DFT results

Calculations on zinc-blende titanium nitride with WC yield a bulk modulus of 215 GPa. In the lab, TiN (Fm-3m) shows a bulk modulus of 277 GPa.

Calculations on Ti2PtCu (space group P4/mmm) with SevenNet-l3i5 (machine-learned potential) yield a bulk modulus of 154 GPa.

Calculations on Br5Cl5Cs2Sn4 (space group #8) with PET-OMAD-S (machine-learned potential) yield a bulk modulus of 13 GPa.

With SevenNet-l3i5+D3(BJ) (machine-learned potential), we obtain for GaInN4Y2 (space group #111) a bulk modulus of 134 GPa.

With PET-MAD-S 1.6 (machine-learned potential), we obtain for GaIn2Sb3 (space group #156) a bulk modulus of 44 GPa.

With MACE-MPA-0 (machine-learned potential), we obtain for BiLi2NbO6 (space group #146) a bulk modulus of 75 GPa.

With LDA, we obtain for Hg4S3Te (space group I-42m) (Fmm2 order) a bulk modulus of 57 GPa.

With PET-OMat-S (machine-learned potential), we obtain for Zr2Ta3N5 (space group I4/mmm) a bulk modulus of 269 GPa.

With PBEsol, we obtain for θ-CuGa2 (space group #123) a bulk modulus of 83 GPa.

With PBEsol, we obtain for tin arsenide (space group #225) (on the lattice of SnP) a bulk modulus of 118 GPa.

With GFN1-xTB (tight binding), we obtain for GeSi4 (space group #12) a bulk modulus of 83 GPa.

Calculations on YIn4N5 (space group I4/mmm) with PET-OMat-S (machine-learned potential) yield a bulk modulus of 156 GPa.

Calculations on zinc-blende copper(I) chloride with PBE+U yield a bulk modulus of 42 GPa. Experimentally, it has a bulk modulus of 39.3 GPa (sphalerite).

With EAM (force field), we obtain for PtCuAl (space group P3m1) (remark: doubtful: it relaxed to a cell whose proportions differ from the given one's by over 8%) a bulk modulus of 147 GPa.

With MACE-MPA-0 (machine-learned potential), we obtain for Ru2Co3Ni3 (space group P4mm) a bulk modulus of 218 GPa.

Calculations on Sr2MnFeO6 (space group P4/mmm) with PET-OMat-S (machine-learned potential) yield a bulk modulus of 124 GPa.

Calculations on O3PbRu (space group #221) with PBEsol yield a bulk modulus of 190 GPa. As measured, O3PbRu (orthorhombic perovskite Pbnm, Pnma) has a bulk modulus of 189.8 GPa (powder, 300 K, synchrotron XRD in diamond anvil cell).

Calculations on ZrNiSi2 (space group Pmc21) with MACE-MPA-0 (machine-learned potential) yield a bulk modulus of 136 GPa.

With PBEsol, we obtain for TiO2 (space group Fd-3m) a bulk modulus of 96 GPa. Experimentally, TiO2 (rutile, P42/mnm) has a bulk modulus of 215.5 GPa (adiabatic, ultrasonic).

Calculations on C3NNb4 (space group #221) with RPBE yield a bulk modulus of 289 GPa.

With SevenNet-l3i5 (machine-learned potential), we obtain for AgCu3Ni2Sn2 (space group #6) a bulk modulus of 118 GPa.

With SevenNet-l3i5 (machine-learned potential), we obtain for CoHf2Mn (space group #107) a bulk modulus of 169 GPa.

With PET-OMAD-S (machine-learned potential), we obtain for Pt3Li (space group Pm-3m) a bulk modulus of 207 GPa.

Calculations on Sc3BPb (space group Pm-3m) with LDA yield a bulk modulus of 89 GPa.